Computed values

| Crystal | Symmetry | System | Theory | Average volume per atom [Å³/atom] | experimental value |
|---|---|---|---|---|---|
| RbLiAuBr4 | Pmmm | - | DFT-LDA | 28.2 | - |
| Hf2Ta3Sb4 | Cm | - | GGA-PBEsol | 21.5 | - |
| FeMnPtPd2Ni3 | Pm | at 6 GPa | GGA-PBEsol | 12.4 | - |
| Li2PtAl | F-43m | - | HSE | 13.6 | volume = 13.47 Å³/atom (diffraction) |
| In4NSb3 | R3m | at 1.5 GPa | r²SCAN | 29.2 | - |
| PdNi8CuSn2 | P3m1 | - | GGA-PBEsol | 12.3 | - |
| SrIn | P6_3/mmc | - | PET-OMAD-S (machine-learned potential) | 39.7 | - |
| Cr7Ge | Pm-3 | +2% biaxial strain in the (111) plane | HSE | 11.6 | - |
| La2Ni2O5 | C2/c | at 2 GPa | r²SCAN | 12.4 | - |
| Na2SrCdSb2 | P-4m2 | - | PET-OMAD-S (machine-learned potential) | 31.4 | - |
| In12C2P3N | P1 | +1.2% biaxial strain in the (001) plane | GGA-PBEsol | 20.3 | - |
| H3GaNF3 | Aem2 | +1.5% biaxial strain in the (010) plane | GGA-PBEsol | 9.2 | unstrained H3GaNF3 (Aem2): volume = 9.14 Å³/atom (diffraction) |